Simulation summary

When monoclinic La2PSe in C2/c, monoclinic is calculated with PET-OMAD-S (machine-learned potential), the G_H is 23.86 GPa, the Hill-averaged Young's modulus is 63.94 GPa, the maximum phonon frequency at Γ (simulation cell) is 234.2 cm^-1, the Poisson's ratio ν_H in the Hill approximation is 0.340, the longitudinal sound velocity v_l (polycrystalline) is 4.080 km/s and the polycrystalline transverse sound velocity is 2.009 km/s.
When MnP-type platinum monosilicide is calculated with r²SCAN, the unit cell dimension a is 5.617 angstrom, the b lattice parameter is 3.605 angstrom, the unit cell dimension c is 5.958 angstrom, the mass per unit volume is 12.29 g/cm^3, the average nearest-neighbor distance is 2.417 angstrom and the smallest interatomic separation is 2.417 angstrom. Experiment gives PtSi (Pnma) a = 5.577 Å (diffraction, on the paper's own axes) and a density of 12.4 g/cm³ (MnP type).